{"compound": "1T-TiS2", "space_group": "P-3m1", "method": "MACE-MPA-0 (a learned potential that was trained on PBE), at its own relaxed structure and not DFT's", "volume [Å³/atom]": 21, "experiment": "volume = 19.14 Å³/atom (diffraction)"}
{"compound": "KLuW2O8", "space_group": "C2/c", "method": "BEEF-vdW", "volume [Å³/atom]": 14, "experiment": "volume = 12.85 Å³/atom (293 K, diffraction)"}
{"compound": "galena (lead(II) sulfide)", "space_group": "Fm-3m", "method": "optB86b-vdW", "volume [Å³/atom]": 26, "experiment": "volume = 25.91 Å³/atom (150 K, diffraction)"}
{"compound": "orthorhombic potassium sulphate", "method": "BEEF-vdW", "volume [Å³/atom]": 17, "experiment": "volume = 15.17 Å³/atom (15 K, diffraction)"}